Formula; Space group; Case; Method; Remark; Result; experiment
SrBi2S4; R-3m; Sn_Bi center, 1 of 8 replaced; rMGGAC; -; calculated electronic gap between occupied and empty levels 0.369 eV; -
VBiO3 (100) surface; Pnma; 8.4 Å thick; PBEsol+DMFT; -; "largest screened d-shell local moment in the paramagnetic phase 1.960 μB; largest instantaneous d-electron local moment 2.159 μB"; -
Sc2TeS; R3m; -; PBEsol; -; calculated energy band gap 0.00 eV; -
MAX-phase V2GaC (10-10) surface; -; 5.0 Å thick; HISS; -; mean density of states in a window of roughly ±0.2 eV centred on E_F 0.392 states/eV per atom; -
HgZn4SeTe4 (010) surface; Cm; 6.4 Å thick; HSE06; -; "⟨d_NN⟩ 2.562 angstrom; slab thickness between the outermost nuclei 5.025 angstrom; minimum nearest-neighbour distance 2.407 angstrom"; -
V4Pd (010) surface; Fmmm; 8.5 Å thick; r2SCAN; -; specific surface energy 2.38 J m-2; -
NiCuZnAl; P4mm; -; PBEsol; -; cell volume per atom 12.1 Å³ per atom; -
orthorhombic beryllium silicon nitride; -; Mn_Be center, 1 of 8 replaced; PBEsol; -; "calculated widest gap in the density of states around E_F 1.868 eV; calculated electronic gap between occupied and empty levels 1.868 eV"; -
Mg4Pt2PdAu; R-3m; -; r2SCAN+SOC; doubtful: it includes the strain energy of another functional's geometry; formation enthalpy -0.75 eV atom⁻¹; -
SrThCl6; R-3; (10-10) surface, 5.9 Å film; SOGGA; -; CBM depth below vacuum 3.22 eV; -
Ca2CdAsBi; Cmc21; (100) surface, 6.7 Å film; HSE06; -; "⟨d_NN⟩ 2.826 angstrom; slab thickness between the outermost nuclei 5.030 angstrom; minimum nearest-neighbour distance 2.622 angstrom"; -
Co2Ga2Sn; P-3m1; -; r2SCAN; -; mean density of states in a window of roughly ±0.4 eV centred on E_F 0.708 states/eV per atom; -
BaLaZn2Si2; P-3m1; Rb_Ba center, x_Rb = 11.1%; HSE06; -; mean density of states in a window of roughly ±0.4 eV centred on E_F 0.373 states/eV per atom; -
Ba3Mg2 (110) surface; P4/mmm; 12.1 Å thick; N12; doubtful: it includes the strain energy of another functional's geometry; specific surface energy 0.45 J m-2; -
β-dichromium nitride (10-10) surface; P-31m; 4.1 Å thick; PBEsol+DMFT; -; calculated energy band gap 0.00 eV; bulk Cr2N (P-31m): band gap 0 eV (metallic, no gap)
celestine (strontium sulfate); Pnma; (001)-oriented surface, 3.4 Å thick; HSEsol; -; E_vac − E_VBM 7.97 eV; -
Nb2RuAl3 (10-10) surface; P63/mmc; 13.4 Å thick; HSE06; -; work function 4.09 eV; -
La2O3; R-3c; -; HSE06; -; calculated energy band gap 5.24 eV; La2O3 (P-3m1): band gap 5.4 eV (single crystal, optical absorption edge)
HfAuN; R-3m; -; PBEsol; -; cell volume per atom 15.9 Å³ per atom; -
TlI3; Pnma; (010) surface, 12.4 Å film; HLE17; -; E_vac − E_VBM 7.43 eV; -
Mg2Cd2Se3Te; R3m; As_Te center, 1 of 4 replaced; HSE06; -; calculated electronic gap between occupied and empty levels 0.000 eV; -
KCuHfS3; Cmcm; -; r2SCAN; -; formation enthalpy -1.50 eV atom⁻¹; -
Zr4SiC2; P21/m; -; r2SCAN+D3(BJ)-ATM; -; mean density of states in a window of roughly ±0.4 eV centred on E_F 0.454 states/eV per atom; -
ordered GaTe0.5Se0.5; C2/m; ultrathin sheet, 1L; HSE06+D3(BJ); -; electron band mass 0.19 m_0; -